DFT results

lead bromoiodide [P4/nmm, No. 129]
functional: DFT (PBE)
volume: 38 Å³ per atom

PbSi₇C₈ [P3m1, No. 156], at 8 GPa
functional: GFN1-xTB (tight binding)
volume: 11 Å³ per atom

RuPt [P4/mmm], +0.8% biaxial strain in the (001) plane
functional: WC
volume: 14 Å³ per atom

zinc(II) fluoride [Pbcn, No. 60]
functional: SevenNet-0 (machine-learned potential)
volume: 12 Å³ per atom
experiment: ZnF2 (P42/mnm): volume = 11.56 Å³/atom (diffraction)

HfAl₂PbO₆ [P4/mmm, No. 123], at 6 GPa
functional: PET-OMAD-S (machine-learned potential)
volume: 10 Å³ per atom

WHfSiGe [Pmmm, No. 47]
functional: r2SCAN meta-GGA
volume: 16 Å³ per atom

8H-SiC [P63mc], -1.5% biaxial strain in the (10-10) plane
functional: GFN1-xTB (tight binding)
volume: 11 Å³ per atom
experiment: unstrained SiC (8-layer polytype, P63mc): volume = 10.34 Å³/atom (diffraction)

HgCd₃S₃Se [P3m1, No. 156]
functional: PET-MAD-S 1.6 (machine-learned potential)
volume: 26 Å³ per atom

zinc blende cadmium(II) selenide
functional: DFT (PBEsol)
volume: 28 Å³ per atom
experiment: CdSe (P63mc): volume = 28.05 Å³/atom (diffraction)

ZrTiSr₂O₆ [Fm3̄m, No. 225]
functional: SevenNet-l3i5 (machine-learned potential)
volume: 13 Å³ per atom

zinc-blende InP [F-43m]
functional: DFT (PBE)
volume: 26 Å³ per atom
experiment: volume = 25.41 Å³/atom (diffraction)

diamond-cubic Ge [Fd-3m], at 8 GPa
functional: PBE+D3(BJ)
volume: 21 Å³ per atom
experiment: Ge (Fd-3m) at ambient pressure: volume = 22.64 Å³/atom (298 K, diffraction)

Ti₅ZrN₆ [C2/m, No. 12], (001) biaxial strain, ε = +1%
functional: DFT (PBE)
volume: 10 Å³ per atom

Y2C3 [I-43d], +0.75% biaxial strain in the (001) plane
functional: DFT (PBEsol)
volume: 14 Å³ per atom

ordered CdTe₀.₅Se₀.₅ [P4̄m2, No. 115], (001) biaxial strain, ε = -1.5%
functional: PW91
volume: 33 Å³ per atom

A15 OsMo₃
functional: optB86b-vdW
volume: 15 Å³ per atom
experiment: volume = 15.33 Å³/atom (diffraction)

Ni₂YSi₂ [I4/mmm, No. 139], +2% [001] uniaxial strain
functional: PET-OMat-S (machine-learned potential)
volume: 15 Å³ per atom
experiment: unstrained Ni2YSi2 (I4/mmm): volume = 14.97 Å³/atom (diffraction)

Ag2PdSn [Pm]
functional: r2SCAN meta-GGA
volume: 18 Å³ per atom

AlInPAs [R3m, No. 160]
functional: PET-OMat-S (machine-learned potential)
volume: 25 Å³ per atom

InAl₅As₃P₃ [P1, No. 1], +1.2% [100] uniaxial strain
functional: SevenNet-0+D3(BJ) (machine-learned potential)
volume: 22 Å³ per atom

Mg₄Cd₃O₇ [Imm2, No. 44], -0.5% [010] uniaxial strain
functional: PET-OMat-S (machine-learned potential)
volume: 14 Å³ per atom

CuAl₂ [C2/m, No. 12]
functional: r2SCAN meta-GGA
volume: 14 Å³ per atom
experiment: CuAl2 (I4/mcm): volume = 14.96 Å³/atom (diffraction)

ZnMgGeO₄ [Imma, No. 74]
functional: MACE-MPA-0 (machine-learned potential)
volume: 11 Å³ per atom

Ti₂ZrBa₃O₉ [Pmm2, No. 25]
functional: rigid-ion Morse (force field)
remark: doubtful
volume: 14 Å³ per atom

disilicon carbide [P3m1, No. 156]
functional: DFT (PBEsol)
volume: 13 Å³ per atom

AlSb [F-43m]
functional: DFT (PBE)
volume: 30 Å³ per atom
experiment: volume = 28.86 Å³/atom (diffraction)

ZrTa2 [Fd-3m]
functional: AM05
volume: 20 Å³ per atom

Ti₂NbHf₃N₆ [C2/m, No. 12]
functional: optB88-vdW
volume: 11 Å³ per atom

VTiCSi [R3m, No. 160]
functional: DFT (PBEsol)
volume: 12 Å³ per atom

3R-MoSSe
functional: DFT-LDA
volume: 18 Å³ per atom

TiHfPb₂O₆ [Pmm2, No. 25]
functional: DFT (PBEsol)
volume: 13 Å³ per atom

h-boron nitride [P6₃/mmc, No. 194]
functional: rev-vdW-DF2
volume: 9 Å³ per atom
experiment: volume = 9.04 Å³/atom (diffraction)